Computed values

crystal & space group & functional & result & expt. \\
\hline
ordered InP0.5Sb0.5 & R-3m & DFT (PBEsol) & elastic modulus C33 99.52 GPa; elastic modulus C44 35.67 GPa; Hill-averaged Poisson ratio 0.340; polycrystalline longitudinal elastic wave velocity vl 3.829 km/s; polycrystalline shear wave velocity 1.888 km/s; Debye temperature from elastic wave velocities 219.4 K & - \\
GaPO4 & I-4 & DFT (PBEsol) & elastic modulus C33 54.24 GPa; elastic modulus C44 19.66 GPa; Hill-averaged Poisson ratio 0.194; polycrystalline longitudinal elastic wave velocity vl 4.067 km/s; polycrystalline shear wave velocity 2.506 km/s; Debye temperature from elastic wave velocities 333.6 K & - \\
wurtzite indium phosphide & P6_3mc & PBE+D3(BJ) & elastic modulus C33 128.4 GPa; elastic modulus C44 25.47 GPa; Hill-averaged Poisson ratio 0.294; empirical Vickers hardness estimate 4.679 GPa; polycrystalline longitudinal elastic wave velocity vl 4.737 km/s; polycrystalline shear wave velocity 2.559 km/s & InP (F-43m): Poisson's ratio 0.292 (isotropic average of measured elastic constants), Knoop hardness 5.4 GPa, longitudinal speed of sound 4.99 km/s, transverse speed of sound 3.08 km/s \\
GaAlPSb & P3m1 & DFT (PBE) & elastic modulus C33 131.6 GPa; elastic modulus C44 28.53 GPa; Hill-averaged Poisson ratio 0.250; empirical Vickers hardness estimate 5.460 GPa; polycrystalline longitudinal elastic wave velocity vl 5.126 km/s; polycrystalline shear wave velocity 2.960 km/s & - \\
ordered Ge0.2Si0.8C & I-4m2 & DFT (PBEsol) & elastic modulus C33 372.5 GPa; elastic modulus C44 230.0 GPa; Hill-averaged Poisson ratio 0.174; empirical Vickers hardness estimate 26.94 GPa; polycrystalline longitudinal elastic wave velocity vl 10.88 km/s; polycrystalline shear wave velocity 6.829 km/s & - \\
α-aluminum hydride & - & DFT-LDA & elastic modulus C33 121.1 GPa; elastic modulus C44 59.53 GPa & - \\
Cs2SnF6 & P-3m1 & DFT (PBEsol) & elastic modulus C33 35.43 GPa; elastic modulus C44 13.40 GPa; Hill-averaged Poisson ratio 0.288; polycrystalline longitudinal elastic wave velocity vl 3.032 km/s; polycrystalline shear wave velocity 1.654 km/s; Debye temperature from elastic wave velocities 205.7 K & - \\
stishovite (SiO2) & P42/mnm & DFT (PBEsol) & elastic modulus C33 697.2 GPa; elastic modulus C44 244.0 GPa; Hill-averaged Poisson ratio 0.210; polycrystalline longitudinal elastic wave velocity vl 11.59 km/s; polycrystalline shear wave velocity 7.019 km/s; Debye temperature from elastic wave velocities 1160 K & C33 776 GPa (stishovite (rutile structure), 298 K), C44 252 GPa (stishovite (rutile structure), 298 K), Poisson's ratio 0.217 (single crystal, Hill average of measured single-crystal constants), longitudinal speed of sound 11.7 km/s (stishovite, 298 K, isotropic average from elastic moduli), transverse speed of sound 7.16 km/s (stishovite, 300 K), Debye temperature 1152 K (stishovite, 298 K) \\